{"compound": "cubic VNiSi", "space_group": "F-43m", "system": "(110) surface plane, 3.8 Å thick layer", "method": "DFT (PBEsol)", "average nearest-neighbour interatomic distance [angstrom]": 2.247, "distance between the top and bottom atomic planes of the slab [angstrom]": 1.952, "minimum nearest-neighbour distance [angstrom]": 2.206}
{"compound": "Ti2AlC MAX phase", "space_group": "P63/mmc", "system": "neutral Ti vacancy, 32-atom cell", "method": "DFT (PBE)", "mean radial displacement of the defect's first coordination shell (positive outward) [angstrom]": 0.081, "maximum host-atom displacement [angstrom]": 0.081}
{"compound": "trigonal silver gallium oxide", "space_group": "P3m1", "method": "WC", "calculated bandgap energy [eV]": 0.00, "lab value": "AgGaO2 (R-3m): optical gap 2.38 eV (optical onset)"}
{"compound": "1T-platinum diselenide", "system": "isolated sheet, 5-layer", "method": "DFT-LDA", "average DOS within approximately ±0.2 eV of the Fermi level [states/eV per atom]": 0.215}
{"compound": "hexagonal PbTi3", "space_group": "P6_3/mmc", "system": "(0001) surface plane, 4.7 Å thick layer", "method": "DFT-LDA", "surface energy per unit area [J/m^2]": 1.57}
{"compound": "Ba2PtAuAs2", "space_group": "P-6m2", "method": "DFT (PBE)", "remark": "doubtful: it includes the strain energy of another functional's geometry", "ΔHf [eV atom⁻¹]": -0.97}
{"compound": "monoclinic InGaAl2O6", "space_group": "Cm", "system": "neutral vacancy on the oxygen sublattice (VO) (next to 3 Al and 1 Ga), supercell size: 30 atoms, reference: pure elements", "method": "MACE-MPA-0 (machine-learned potential)", "remark": "doubtful: it relaxed to a cell whose proportions differ from the given one's by over 8%", "E_form [eV]": 4.95}
{"compound": "TaNbRu2", "space_group": "P2/m", "system": "(100) surface, 13.5 Å film", "method": "rev-vdW-DF2", "average DOS within approximately ±0.2 eV of the Fermi level [states/eV per atom]": 0.602}
{"compound": "Nowotny–Juza LiMgAs", "method": "PBEsol+D3(BJ)", "calculated bandgap energy [eV]": 1.25}
{"compound": "orthorhombic Fe3Co", "space_group": "Cmmm", "system": "(010) surface plane, 5.9 Å thick layer", "method": "DFT (PBEsol)", "surface energy per unit area [J/m^2]": 2.73}
{"compound": "tetragonal Zn4Se2TeS", "space_group": "I-42m", "method": "r2SCAN meta-GGA", "a [angstrom]": 5.710, "cell parameter along the c axis [angstrom]": 11.39, "density [g/cc]": 5.177, "average nearest-neighbour interatomic distance [angstrom]": 2.413, "minimum nearest-neighbour distance [angstrom]": 2.351}
{"compound": "tetragonal molybdenum mononitride", "space_group": "I4/mmm", "system": "(110) surface plane, 8.0 Å thick layer", "method": "DFT (PBEsol)", "calculated bandgap energy [eV]": 0.00, "lab value": "bulk MoN (hexagonal, ordered, P63mc): band gap 0 eV (a metal, no gap)"}
{"compound": "rhombohedral MnBi2Te4", "space_group": "R-3m", "method": "MACE-MPA-0 (machine-learned potential)", "remark": "doubtful: it includes the strain energy of another functional's geometry", "ΔHf [eV atom⁻¹]": -0.21}
{"compound": "orthorhombic Fe2CoCu", "space_group": "Pmmm", "method": "revPBE", "net spin moment [μB/atom]": 1.69}
{"compound": "L12 Ag3Au", "space_group": "Pm-3m", "method": "MACE-MPA-0 (machine-learned potential)", "Voigt–Reuss–Hill shear modulus [GPa]": 27.19, "E_Hill [GPa]": 74.22, "highest phonon frequency at q = 0 for the cell used in the calculation [cm-1]": 143.6, "alloy formation energy referenced to the Fm-3m phases of silver and gold [meV atom⁻¹]": -42.72, "VRH Poisson's ratio": 0.365, "polycrystalline longitudinal sound velocity [km s⁻¹]": 3.259}
{"compound": "orthorhombic potassium iodide", "space_group": "Immm", "system": "-2.25% biaxial strain in the (110) plane", "method": "HSE06@PBE", "calculated maximum gap around the Fermi energy [eV]": 4.912, "calculated HOMO-LUMO energy gap ΔEHL [eV]": 4.912, "lab value": "unstrained KI (rocksalt, Fm-3m): band gap 6.0 eV"}
{"compound": "tetragonal SrSnP", "space_group": "P4/nmm", "system": "(100) surface plane, 4.3 Å thick layer", "method": "DFT (PBEsol)", "work function [eV]": 3.42}
{"compound": "rhombohedral Al4P3Sb", "space_group": "R3m", "system": "germanium dopant on an aluminum site (GeAl) (site 4 of 4), sublattice concentration 1/16", "method": "r2SCAN meta-GGA", "average DOS within approximately ±0.4 eV of the Fermi level [states/eV per atom]": 0.086}
{"compound": "GaAl4P5", "space_group": "R3m", "system": "(11-20) surface, 7.8 Å film", "method": "SCAN", "ionization potential [eV]": 5.97}
{"compound": "triclinic Li2AsPSe4", "space_group": "P1", "method": "PET-MAD-S 1.6 (machine-learned potential)", "ΔHf [eV atom⁻¹]": -0.61}
{"compound": "rhombohedral WMoS4", "space_group": "R3m", "system": "+1% biaxial strain in the (0001) plane", "method": "GFN1-xTB (tight binding)", "calculated maximum gap around the Fermi energy [eV]": 1.246, "calculated HOMO-LUMO energy gap ΔEHL [eV]": 1.246, "lab value": "Mo0.5W0.5S2 (R3m): optical gap 1.87 eV (nanostructure, 1 layer, 295 K, reflectance contrast)"}
{"compound": "NaCl-type zirconium monophosphide", "system": "neutral vacancy on the phosphorus sublattice (VP), 32-atom supercell", "method": "DFT-LDA", "average DOS within approximately ±0.4 eV of the Fermi level [states/eV per atom]": 0.485}
{"compound": "Hf2TiN3", "space_group": "Immm", "system": "(001) surface, 4.7 Å film", "method": "DFT (PBEsol)", "surface energy per unit area [J/m^2]": 3.24}
{"compound": "double perovskite LiLa2TaO6", "method": "vdW-DF-cx", "calculated bandgap energy [eV]": 3.91}